Calculated properties

formula & symmetry & case & functional & calculated smallest valence-to-conduction band gap at the same k-point [eV] & experiment \\
\hline
berndtite (S$_2$Sn) & P$\bar{3}$m1 & +1.5% shear deformation between [11$\bar{2}$0] and [0001] & PBE+D3(BJ) & 1.698 & unstrained S2Sn (P-3m1): smallest direct gap = 2.88 eV (optical measurement) \\
ordered W$_{0.5}$Mo$_{0.5}$S$_{1.25}$Se$_{0.75}$ & Pm & uniaxial strain ε = +1.2% along [100] & HSE06@PBE & 1.743 & - \\
ordered Sn$_{0.5}$Si$_{0.5}$O$_2$ & Cmmm & - & HSE06 & 3.694 & - \\
rutile O$_2$Sn & - & -1.2% (110) biaxial strain & GW (G0W0 from PBE) & 2.712 & O2Sn (P42/mnm): band gap = 3.5 eV (n-type electrode) \\
stannite Cu2CdSiTe4 & I-42m & - & RPBE+D3 & 0.465 & - \\
zinc-blende BN & - & +2% (001) biaxial strain & GW (G0W0 from PBE) & 10.48 & BN (hexagonal layered, P63/mmc): smallest direct gap = 6.36 eV (film, 300 K, photocurrent excitation spectroscopy) \\
B1 AgCl & - & +3.38% shear deformation between [110] and [001] & r2SCAN & 3.529 & unstrained AgCl (Fm-3m): smallest direct gap = 5.15 eV \\
ordered Mg$_{0.5}$Hg$_{0.5}$Se$_{0.75}$Te$_{0.25}$ & Cm & - & HSE06@PBE & 0.990 & - \\
ordered Sr$_{0.5}$Ca$_{0.5}$O & P4/mmm & - & r2SCAN+D3(BJ) & 3.817 & - \\
PbSSeZn & P3m1 & +3% axial strain along [0001] at fixed cross-section & HSE06@PBE & 1.192 & - \\
CMg$_2$ & Fm$\bar{3}$m & - & GW (G0W0 from PBE) & 2.194 & - \\
O$_9$Pb$_3$TiZr$_2$ & Cmmm & at p = 6 GPa & r2SCAN+rVV10 & 2.934 & - \\
ordered Ga$_{0.875}$Al$_{0.125}$P$_{0.375}$As$_{0.625}$ & Pm & -2% (001) biaxial strain & HSE06@PBE & 1.833 & - \\
cubic Br$_3$CsPb & - & uniaxial strain ε = -0.8% along [111] & PBE0 & 2.963 & - \\
rhombohedral AlCl3 & R-3, No. 148 & - & r2SCAN+rVV10 & 5.996 & - \\
Mg4ZnO5 & I4/mmm & - & PBE+D2 & 3.437 & - \\
ordered Al$_{0.75}$Ga$_{0.25}$N & Pm$\bar{3}$m & +2.25% (001) biaxial strain & HSE06@PBE & 2.888 & Al0.75Ga0.25N (alloy, wurtzite, P63mc): band gap = 5.25 eV (film, 300 K, deep-UV photoluminescence) \\
Zn2SnSiO6 & R3 & +3.38% shear strain between [0001] and [1-100] & PBE & 1.784 & - \\
ZnO & P63mc & - & PBE+D3 & 0.632 & ZnO (wurtzite, P63mc): band gap = 3.35 eV (300 K, direct) \\
SnHfSiO6 & P2 & at 4.5 GPa & HSE06@PBE & 5.330 & - \\
wurtzite AsB & - & -2% (0001) biaxial strain & GFN1-xTB (tight binding) & 2.633 & unstrained AsB (zinc blende, F-43m): smallest direct gap = 4.12 eV (300 K, spectroscopic ellipsometry) \\
rock-salt SrTe & Fm-3m & - & PBE0@PBE & 4.035 & smallest direct gap = 3.6 eV (optical spectroscopy) \\
Cu4InGa3O8 & P-3m1 & - & r2SCAN & 1.465 & - \\
ordered Ge$_{0.5}$Si$_{0.5}$O$_2$ & P2$_1$/c & uniaxial strain ε = -0.75% along [001] & PBEsol & 3.020 & - \\